Simulation summary

DD-r2SCANH predicts that Si<sub>2</sub>CN<sub>4</sub> (Aea2) has a calculated band gap of 7.2 eV.
hybrid DFT (HSE06) gives WSc<sub>2</sub>O<sub>6</sub> (P321) a calculated band gap of 4.6 eV.
vdW-DF-cx gives TcBi<sub>3</sub>BaNa<sub>2</sub>O<sub>13</sub> (P-3) a calculated band gap of 1.5 eV.
hybrid DFT (HSE06) predicts that ScCaBO<sub>4</sub> (Pnma) has a calculated band gap of 6.0 eV.
Experiment gives Sm2O3 (B-form, C2/m) an optical gap of 5.04 eV (film, 298 K, UV absorption edge). hybrid DFT (HSE06) predicts that monoclinic Sm<sub>2</sub>O<sub>3</sub> (remark: 4f levels left out) has a calculated band gap of 5.3 eV.
hybrid DFT (HSE06) gives LiKO (P4/nmm) a calculated band gap of 4.5 eV.
DFT (r2SCAN) gives TaTi<sub>2</sub>TlS<sub>6</sub> (P-31m) a calculated band gap of 0.0 eV.
hybrid DFT (HSE06) predicts that Mg<sub>4</sub>As<sub>2</sub>Te (R-3m) has a calculated band gap of 0.8 eV.
hybrid DFT (HSE06) predicts that Al<sub>2</sub>Sr<sub>3</sub>Li<sub>2</sub>ON<sub>4</sub> (P2<sub>1</sub>/c) has a calculated band gap of 3.4 eV.
hybrid DFT (HSE06) predicts that KH<sub>2</sub>S<sub>3</sub> (P1) has a calculated band gap of 3.4 eV.
HSE06 with spin-orbit coupling predicts that CdTl<sub>2</sub>GeS<sub>4</sub> (I-42m) has a calculated band gap of 1.4 eV.
hybrid DFT (HSE06) predicts that TbErBr3 (Pbam) (remark: 4f levels left out) has a calculated band gap of 1.3 eV.
r2SCAN0 predicts that GaLaLi<sub>2</sub>O<sub>4</sub> (I-42m) has a calculated band gap of 7.2 eV.
r2SCAN+U predicts that V<sub>2</sub>Co<sub>2</sub>O<sub>7</sub> (P2<sub>1</sub>/c) has a calculated band gap of 2.6 eV.
hybrid DFT (HSE06) gives PaLa<sub>3</sub>O<sub>7</sub> (Cmcm) a calculated band gap of 4.7 eV.
hybrid DFT (HSE06) gives sulvanite-type TaCu<sub>3</sub>Te<sub>4</sub> a calculated band gap of 1.8 eV.
As measured, AlAs (F-43m) has a band gap of 2.16 eV (approximate). DFT (r2SCAN) predicts that AlAs has a calculated band gap of 1.8 eV.
Experimentally, SnNa2O3 (C2/c) has a band gap of 4.2 eV (powder, diffuse reflectance at room temperature). hybrid DFT (HSE06) predicts that SnNa<sub>2</sub>O<sub>3</sub> (C2/c) has a calculated band gap of 4.4 eV.
r2SCAN+rVV10 gives In6IrO12 (R-3) a calculated band gap of 0.8 eV.
hybrid DFT (HSE06) predicts that Ti<sub>3</sub>GaNdPb<sub>2</sub>SrO<sub>12</sub> (P1) (remark: 4f levels left out) has a calculated band gap of 3.1 eV.
Experimentally, BiPO4 (P21/c) has an optical gap of 3.8 eV (from a Tauc plot for an indirect gap, at an unstated temperature, by diffuse reflectance, on a powder). DD-RSH-CAM with spin-orbit coupling gives monazite-type BiPO4 (P21/c) a calculated band gap of 5.8 eV.
hybrid DFT (HSE06) predicts that Pt<sub>2</sub>KTe<sub>3</sub> (R-3m) has a calculated band gap of 0.8 eV.
When PtBaSb (P-6m2) is measured, the band gap is 0 eV (a metal, no gap). r2SCAN+rVV10 gives PtBaSb (P-6m2) a calculated band gap of 0.0 eV.
When Al2Y (Fd-3m) is measured, the band gap is 0 eV (a metal, no gap). DFT (r2SCAN) gives C15 Al<sub>2</sub>Y a calculated band gap of 0.0 eV.
r2SCANh gives In<sub>8</sub>Cu<sub>16</sub>SrB<sub>7</sub>HSe<sub>31</sub> (P1) a calculated band gap of 1.0 eV.
evGW0 predicts that Cs6CdCl8 (Fm-3m) has a calculated band gap of 7.3 eV.
hybrid DFT (HSE06) gives Ga<sub>2</sub>SiTe (I-42d) a calculated band gap of 1.4 eV.
r2SCAN+U predicts that Ti<sub>5</sub>Cu<sub>2</sub>O<sub>11</sub> (P-1) has a calculated band gap of 0.6 eV.
DFT (r2SCAN) predicts that Mo<sub>2</sub>Co<sub>2</sub>Cs<sub>4</sub>N<sub>7</sub> (P-1) has a calculated band gap of 0.1 eV.
hybrid DFT (HSE06) gives Al<sub>3</sub>CoO<sub>6</sub> (Pc) a calculated band gap of 4.2 eV.
DFT (r2SCAN) predicts that Hf<sub>3</sub>Sc<sub>2</sub>B<sub>2</sub>C<sub>4</sub> (R-3m) has a calculated band gap of 0.0 eV.
r2SCAN+rVV10 gives AlAsI<sub>4</sub>Br<sub>2</sub> (P-1) a calculated band gap of 2.3 eV.